crystal & space group & system & experiment & method & result \\
\hline
MgInF$_{5}$ & C2/c, no. 15 & - & - & HSE06 & computed bandgap energy 6.93 eV \\
Al$_{2}$SiTe & I-42d, no. 122 & - & - & r2SCAN's bands fitted to HSE06's (with spin-orbit coupling) & input bandgap (HSE06+SOC) 1.46 eV \\
CuIn$_{3}$Sb$_{2}$Te$_{2}$ & P-4m2, no. 115 & - & - & r2SCAN & calculated density 5.74 g cm⁻³; formation energy with respect to competing phases 11 meV/atom; cohesion energy 2.89 eV atom⁻¹ \\
K$_{2}$Pd$_{2}$Sn & Immm, no. 71 & - & - & r2SCAN+rVV10 & bulk modulus B 39 GPa \\
Mg2Ni3O8 & C2/m & - & - & Boltzmann equation in r2SCAN+U & proportion of κ$_{lat}$ due to intermode phonon tunnelling at room temperature (Boltzmann transport, r²SCAN+U) 1.38 %; κ$_{L}$,max/κ$_{L}$,min at room temperature from the r²SCAN+U phonon BTE 1.92; lowest directional κ$_{L}$ at room temperature (r2SCAN+U, phonon BTE) 15.69 W/m·K; average frequency-normalised phonon broadening at room temperature from r2SCAN+U Boltzmann transport calculations 0.77 %; average lattice thermal conductivity at room temperature from the Boltzmann transport equation with r2SCAN+U 25.15 W/m·K \\
Sr2CuO3 & Immm & - & volume = 14.54 Å³/atom (diffraction) & r2SCAN+U & volume per atom 14.5 Å³ per atom \\
Ac$_{2}$PbGe$_{2}$ & Cmmm, no. 65 & ISPIN = 1 & - & r2SCAN+rVV10 & volume per atom 29.5 Å³ per atom \\
FeZrSbO$_{6}$ & P312, no. 149 & - & - & Boltzmann equation in r2SCAN & fraction of the phonon thermal conductivity carried by interband tunneling at room temperature (r2SCAN BTE) 2.80 %; average phonon broadening relative to mode frequency at room temperature from the BTE with the r2SCAN functional 1.59 % \\